DFT results

compound & symmetry & case & method & remark & result & lab value \\
\hline
Li$_{2}$IrGa(110) surface & F-43m & - & DFT-r2SCAN & - & work function Φ 3.69 eV & - \\
β-GeS$_{2}$ & P2$_{1}$/c & - & HSE06+D3 & - & net magnetization 0.00 μB/atom & - \\
Al2GeO4 & Ama2 & - & DFT-r2SCAN & - & formation energy per atom -2.62 eV atom⁻¹ & - \\
ZnV$_{2}$O$_{4}$ & I4$_{1}$/a & - & r2SCAN+U, with HSE06's ε∞ & - & ε(0) 11.6 & - \\
Pt$_{6}$AuSn & Fm-3m & - & DFT-r2SCAN & - & average volume per atom 16.1 Å3/atom & - \\
ordered ZnTe$_{0.5}$S$_{0.5}$ & Cm & - & HSE06, on the structure from r2SCAN+rVV10 & - & ion-clamped dielectric constant from the HSE06 hybrid functional 6.37 & - \\
ordered CuGa$_{0.5}$Al$_{0.5}$Te$_{2}$ & I-4 & - & DFT-HSE06 & - & calculated minimum direct band gap 1.71 eV & CuGa0.5Al0.5Te2 (alloy, I-42d): band gap = 1.45 eV (nanostructure) \\
HfZr$_{12}$Al$_{3}$ & P4/mmm & - & Ziman's formula (on r2SCAN's electron-phonon coupling, with PBEsol's spin-orbit correction) & - & r2SCAN phonon-limited temperature coefficient of resistivity α at 300 K with any correction for spin-orbit coupling 0.355 % per K & - \\
Cu4TiSe4 & P-43m & - & DFT-r2SCAN & - & density 5.80 g cm⁻³; energy relative to the most stable decomposition products 6 meV per atom; cohesive energy (E$_{coh}$) 3.95 eV atom⁻¹ & - \\
ordered Hf$_{0.5}$Ti$_{0.5}$N & P6$_{3}$/mmc & - & DFT-r2SCAN & - & density 9.89 g cm⁻³; energy relative to the most stable decomposition products 53 meV per atom; cohesive energy (E$_{coh}$) 7.06 eV atom⁻¹; DOS at E$_{F}$ 0.04 per eV per atom & - \\
MgNiF$_{6}$ & Fm-3m & - & a fit to the RPA's screening (on r2SCAN's bands) & - & inverse screening length 1.30 Å⁻¹ & - \\
Sc$_{3}$SiN$_{2}$ & P6$_{3}$/mmc & - & r2SCAN, from the optical spectrum & - & Drude plasma frequency 3.60 eV & - \\
BiGa$_{2}$S$_{4}$ & P4/nnc & - & r2SCAN+rVV10 & - & LTC in the direction of easiest heat flow at 300 K from the phonon Boltzmann equation at the r2SCAN level 7.59 W/m·K & - \\
ordered Cd$_{0.8}$Zn$_{0.2}$Se & R3m & - & HSE06+D3 & - & average volume per atom 26.6 Å3/atom & - \\
Co$_{13}$Ni$_{16}$ & I-43m & - & DFT-r2SCAN & - & average volume per atom 10.8 Å3/atom & - \\
CdSiP$_{2}$ & I-42d & temperature: 600, carriers: holes, doping: 19 & DFT-r2SCAN & - & hole mobility μ$_{h}$ at 600 K along the second-highest-mobility axis (AMSET) 39 cm²/(V s); fraction of hole scattering due to polar phonons in the pure crystal at 600 K 93 %; hole POP scattering rate at 600 K (undoped crystal) 58.0 per ps; μ$_{h}$ (p = 10¹⁹ cm⁻³, 600 K, AMSET) 29 cm²/(V s); AMSET-predicted p-type electrical conductivity at a carrier density of 10¹⁹ cm⁻³ and T = 600 K 47 S/cm; p-type PF_max (AMSET, best axis, 600 K) 35.7 μW/(cm K²) & - \\
BiPt$_{2}$Te$_{3}$ & P-3m1 & - & r2SCAN+rVV10 & - & bulk modulus B$_{0}$ 62 GPa & - \\
Ta$_{2}$Pt$_{3}$Se$_{8}$ & Pbam & - & AMSET without the carriers' screening of phonons (r2SCAN's bands fitted to HSE06's, with spin-orbit coupling) & - & AMSET hole drift mobility at T = 300 K 28 cm²/(V s); maximum p-type power factor at 300 K from AMSET 7.5 μW/(cm K²); Seebeck coefficient calculated with AMSET at 300 K and a hole concentration of 10¹⁹ cm⁻³ 369 μV/K; peak p-type ZT at 300 K with an assumed lattice thermal conductivity 0.21; hole mobility μ$_{h}$ at 300 K along the second-highest-mobility axis (AMSET) 29 cm²/(V s); hole POP scattering rate at 300 K (undoped crystal) 48.2 per ps & - \\
Tl$_{2}$PtF$_{6}$ & P-3m1 & - & DFT-r2SCAN & - & rigidity modulus 11.3 GPa; Young's modulus E 30.4 GPa & - \\
Ag$_{2}$HgSiO$_{4}$ & Fmm2 & - & r2SCAN+rVV10 & - & net magnetization 0.00 μB/atom & - \\
Bi$_{2}$NiMnO$_{6}$ & C2/c & temperature: 300 & DFT-HSE06 & without scattering by spins & largest eigenvalue of the κ$_{l}$ tensor at 300 K (HSE06 + BTE) 2.38 W/m·K; isotropic average of κ$_{l}$ at 300 K in the absence of isotopic disorder (HSE06 Boltzmann transport calculation) 2.35 W/m·K; lattice thermal conductivity κ$_{a}$ at 300 K (Boltzmann transport, HSE06 hybrid functional) 2.36 W/m·K; lattice thermal conductivity along the b axis at 300 K from the Boltzmann transport equation with HSE06 2.38 W/m·K; HSE06 κ$_{ph}$(300 K) along the crystallographic c axis from the Peierls–Boltzmann equation 2.31 W/m·K & - \\
LiGaS$_{2}$ & Pna2$_{1}$ & - & phonons at Γ and the response to a field (r2SCAN+rVV10) & - & low-frequency dielectric constant used as input to AMSET 7.2; polar phonon effective energy ħω_eff 48 meV & - \\
Zr$_{3}$TcPd$_{2}$ & P4/mmm & - & DFT-r2SCAN & the magnetic order is undecided & maximum local magnetic moment 0.18 μ_B; J$_{s}$ 0.00 T; Fermi-level spin polarization magnitude 0.00 %; energy advantage of parallel spin alignment over the best alternative arrangement -1 meV per magnetic atom & - \\
ZnIn$_{2}$SeS$_{3}$ & P1 & - & DFT-r2SCAN & - & average volume per atom 25.0 Å3/atom & - \\